Calculated properties

Task: estimate the MACE-MPA-0+D3(BJ) (machine-learned potential) result for LuSc$_2$N$_3$ [Immm].
Answer: E$_f$ -2.10 eV atom⁻¹

Task: estimate the PBE0@PBE result for Al$_2$Ge$_2$O$_7$ [C2/c].
Answer: calculated minimum direct band gap 6.263 eV

Q: What does MACE-MPA-0 (machine-learned potential) give for HfTiN$_2$ [P4/mmm]?
A: The E$_f$ is -1.78 eV atom⁻¹.

Q: What does PBEsol give for Bi substituting for Ti in HfTiO4 [P2/c] (16.7% Bi)?
A: The net spin magnetic moment per cell is 1 μ_B and the largest on-site spin moment is 0.115 μ_B.

Q: What does HSEsol give for BaLaFe$_2$O$_6$ [Fm$\bar{3}$m]?
A: The largest on-site spin moment is 3.688 μ_B.

Task: estimate the PET-OMat-S (machine-learned potential) result for half-Heusler HfNiSi (110) (slab thickness = 6.1 Å).
Answer: specific surface energy 2.20 J/m2

As measured, Ru (P63/mmc) has a volume of 13.55 Å³/atom (diffraction).
Q: What does PET-OMat-S (machine-learned potential) give for face-centered cubic Ru?
A: The mean atomic volume is 13.8 Å3/atom.

Q: What does PET-OMAD-S (machine-learned potential) give for Ga$_2$AlP$_3$ [Imm2]?
A: The mean atomic volume is 20.2 Å3/atom.